First-principles data

| crystal | space group | method | volume [Å³/atom] | measured |
|---|---|---|---|---|
| monoclinic RhSnS4 | C2/m | r²SCAN+rVV10 | 20 | - |
| tetragonal UNi2Ge2 | I4/mmm | DFT (r2SCAN) | 16 | volume 15.96 Å³/atom (diffraction) |
| tetragonal La4Au | I4/m | DFT (r2SCAN) | 34 | - |
| tetragonal La9CSb5O4 | P4/n | r²SCAN+rVV10 | 27 | - |
| Ba6InSn2 | Immm | DFT (r2SCAN) | 47 | - |
| orthorhombic RaY2CoO5 | Immm | r²SCAN+U | 14 | - |
| orthorhombic MnCu2Zn | Pmn2_1 | DFT (r2SCAN) | 13 | - |
| Hf3Ni2Pd2As4 | Pm | DFT (r2SCAN) | 17 | - |
| FrZnAmTe3 | Cmcm | r²SCAN+rVV10 | 37 | - |
| Na2CuPdBr6 | P21/c | r²SCAN+U+rVV10 | 24 | - |
| rhombohedral Eu3US6 | R-3 | r²SCAN+rVV10 | 27 | - |
| monoclinic Cs2Mo3O(PO4)(P2O7)2 | P2_1/m | r²SCAN+U | 15 | - |